According to r2SCAN meta-GGA, K2TeCl4I2 (I4/m) has a volume per atom of 34.7 Å³ per atom.
According to DFT (PBEsol), Ba1 Pd2 Sb2 (#139) (uniaxial [100] strain of +1.2%) has a volume per atom of 24.3 Å³ per atom.
According to HSE12s, S1 Zr2 (#194) has a volume per atom of 20.1 Å³ per atom.
At the optB88-vdW level, Ag2 Pd3 Sb1 (#65) shows a volume per atom of 17.4 Å³ per atom.
According to r2SCAN meta-GGA, ordered ZrSb₀.₅P₀.₅ (#194) has a volume per atom of 21.3 Å³ per atom.
At the OFR2 level, Ge1 Mn3 (#221) (up-up-down magnetic order) shows a volume per atom of 12.3 Å³ per atom.
According to r2SCAN meta-GGA, As6 La5 Y1 (#12) has a volume per atom of 28.9 Å³ per atom.
At the rVV10 level, C₆H₆O₇ (#19) (1.5 GPa) shows a volume per atom of 8.8 Å³ per atom. Experiment gives C6H6O7 (P212121) at ambient pressure a volume of 9.64 Å³/atom (292 K, diffraction).
At the DFT-LDA level, Cd4 S2 Se1 Te1 (#38) (biaxial ε∥ = -0.8%, (100) plane) shows a volume per atom of 27.1 Å³ per atom.
According to HSE06+D3(BJ), C12H16CdN2O8 (C2/m) (at 6 GPa) has a volume per atom of 7.9 Å³ per atom. In the lab, C12H16CdN2O8 (C2/m) at ambient pressure shows a volume of 9.86 Å³/atom (293 K, diffraction).
At the r2SCAN meta-GGA level, Au8 Fe3 (#12) (ferromagnetic) shows a volume per atom of 16.3 Å³ per atom.
At the MACE-MPA-0+D3(BJ) (machine-learned potential) level, tetragonal strontium acetylide (#139) shows a volume per atom of 18.5 Å³ per atom. As measured, SrC2 (I4/mmm) has a volume of 19.09 Å³/atom (diffraction).
According to DFT (PBEsol), ordered Sr₂.₅Ca₀.₅Cd₂ (#123) has a volume per atom of 34.4 Å³ per atom.
According to HISS, Li14Mn2O9 (P-3) has a volume per atom of 9.2 Å³ per atom.
At the HSE06 hybrid DFT level, ZnCd5S2Te4 (P3m1) shows a volume per atom of 30.8 Å³ per atom.
At the BLYP level, zinc monoxide (#87) shows a volume per atom of 15.0 Å³ per atom. Experiment gives ZnO (P63mc) a volume of 11.90 Å³/atom (298 K, diffraction).